| compound | space group | system | theory | phonon-limited basal-plane resistivity at 300 K [μΩ cm] | phonon resistivity ρ_ph parallel to c at T = 300 K [μΩ cm] | total EPC strength λ | electron mean free path λ (300 K) [nm] | measured |
|---|---|---|---|---|---|---|---|---|
| HfNScSn | P3̄m1 | - | r2SCAN | 15.39 | 50.05 | 0.333 | 8.499 | - |
| Ba₃Zn₂ | P3̄m1 | - | r2SCAN | 132.4 | 140.8 | 1.051 | 1.598 | - |
| Zr6ZnP2 | P-62m | - | r2SCAN | 94.53 | 35.52 | 0.410 | 3.664 | - |
| AgCu | R3̄m | in the unit cell of PtCu | r2SCAN | 2.009 | 2.336 | 0.161 | 37.20 | - |
| Sc4HfCu | P4/mmm | - | r2SCAN | 81.08 | 219.8 | 0.621 | 1.952 | - |
| CaNi₂Si | P6₃/mmc | - | r2SCAN | 8.395 | 48.81 | 0.336 | 9.187 | - |
| Zr6Si2Al | P-62m | on the lattice of Zr6Ga2Al | r2SCAN | 179.4 | 56.12 | 0.835 | 2.079 | - |
| PtSc₃Zn₂ | P3̄m1 | - | r2SCAN | 37.77 | 52.74 | 0.545 | 3.465 | - |
| CNbSiZr | P6̄m2 | - | r2SCAN | 44.75 | 52.21 | 0.700 | 3.550 | - |
| AlB2-type HfB2 | P6/mmm | - | r2SCAN | 4.688 | 5.697 | 0.134 | 45.81 | resistivity 10 μΩ cm, resistivity 8.8 μΩ cm (hexagonal, 298 K) |
| Pd2AsTe | P-6m2 | - | r2SCAN | 39.95 | 33.88 | 1.046 | 3.375 | - |
| GeMo₂Si₃ | P4mm | - | r2SCAN | 20.89 | 14.44 | 0.090 | 34.74 | - |
| AlNSc₂ | P6₃/mmc | - | r2SCAN | 26.12 | 102.9 | 0.543 | 4.060 | - |
| BaCu₂SrZn₂ | P3̄m1 | - | r2SCAN | 15.20 | 41.67 | 0.321 | 9.839 | - |
| B₂CNi₂Y | I4/mmm | - | r2SCAN | 32.53 | 45.48 | 0.798 | 3.417 | resistivity 36 μΩ cm (single crystal, 300 K), resistivity 50 μΩ cm (polycrystal, 300 K, four-probe) |
| Ni₂YZn | R3̄m | - | r2SCAN | 11.33 | 32.98 | 0.291 | 7.958 | - |